{"compound": "A15 Mo3Si", "space_group": "Pm-3n", "method": "optB88-vdW", "remark": "doubtful", "density of states within about 0.2 eV of the Fermi level [states/eV per atom]": 0.508}
{"compound": "Mn3PtNi2", "space_group": "Pmma", "method": "GGA-PBEsol", "net magnetic moment [μB/atom]": 2.14}
{"compound": "InGa2Sc3N6", "space_group": "Amm2", "system": "biaxially strained by -1% in the (001) plane", "method": "HSE", "theoretical band gap [eV]": 1.48}
{"compound": "USbS", "space_group": "I4/mmm", "method": "MACE-MPA-0 (machine-learned potential)", "lowest optical phonon at the zone centre (negative if imaginary) [cm⁻¹]": 56.12}
{"compound": "Ga7P5As2", "space_group": "I-4m2", "method": "MACE-MPA-0+D3(BJ) (machine-learned potential)", "volume [Å³/atom]": 21.0}
{"compound": "Ni2Si3", "space_group": "P-4c2", "method": "r²SCAN", "density [g/cm³]": 5.337, "mean distance to the nearest neighbour [Å]": 2.277, "lattice constant a [Å]": 5.486, "lattice constant c [Å]": 8.338, "mean distance from the Ni site to its first shell of neighbours [Å]": 2.387}
{"compound": "Al2Ti2O7", "space_group": "C2/c", "system": "uniaxially strained by +1.5% along [001]", "method": "GGA-PBEsol", "mean electron effective mass [m_e]": 2.49}
{"compound": "Pd2B", "space_group": "I4/mcm", "method": "HSE", "volume [Å³/atom]": 11.7, "experiment": "Pd2B (Pnnm): volume 12.47 Å³/atom (diffraction)"}